Computed values

compound & symmetry & case & observed & functional & remark & result \\
\hline
ZnCuO$_{2}$ & No. 166 & at 12 GPa & - & PBEsol & - & volume 9 Å³/atom \\
cubic lanthanum aluminate & - & +1% biaxial strain in the (111) plane & - & PBEsol & - & lowest optical phonon at the zone centre (negative if imaginary) 132.2 cm⁻¹ \\
ScRb$_{3}$Cl$_{6}$ & No. 225 & - & volume = 30.52 Å³/atom (293 K, diffraction) & SCAN & - & volume 34 Å³/atom \\
GaCu$_{2}$YO$_{4}$ & No. 164 & - & - & PBEsol & - & formation energy -1.8 eV/atom \\
titanium monoxide & No. 131 & at 10 GPa & TiO (Fm-3m) at ambient pressure: volume = 9.89 Å³/atom (diffraction) & MACE-MPA-0 (machine-learned potential) & doubtful: it relaxed to a cell whose proportions differ from the given one's by over 8% & volume 11 Å³/atom \\
GeScGaTe$_{4}$ & No. 160 & - & - & rev-vdW-DF2 & - & volume 28 Å³/atom \\
CuAgO & No. 67 & +2.4% uniaxial strain along [001] & - & PBE & - & calculated band gap 0.3 eV \\
WHfS4 & P-6m2 & - & - & LDA & doubtful & density of states within about 0.2 eV of the Fermi level 0.158 states/eV per atom \\
chromium tantalate & No. 109 & spins ferromagnetic & CrTaO4 (alloy, P42/mnm): band gap = 2.82 eV (UV-vis diffuse reflectance) & PBE0 & - & calculated band gap 4.5 eV \\
Ga$_{6}$PAs$_{2}$Sb$_{3}$ & No. 6 & +0.75% uniaxial strain along [001] & - & PET-MAD-S 1.6 (machine-learned potential) & - & volume 25 Å³/atom \\
SnSi$_{2}$O$_{6}$ & No. 5 & +1% uniaxial strain along [001] & - & PBEsol & - & electron effective mass 0.57 m_e \\
TaBiBa$_{2}$O$_{6}$ & No. 225 & on the lattice of Pb2BiTaO6 & TaBiBa2O6 (R-3): band gap = 3.2 eV (film, 40 nm, optical absorption) & HSE06@PBE & - & calculated smallest direct gap 3.634 eV \\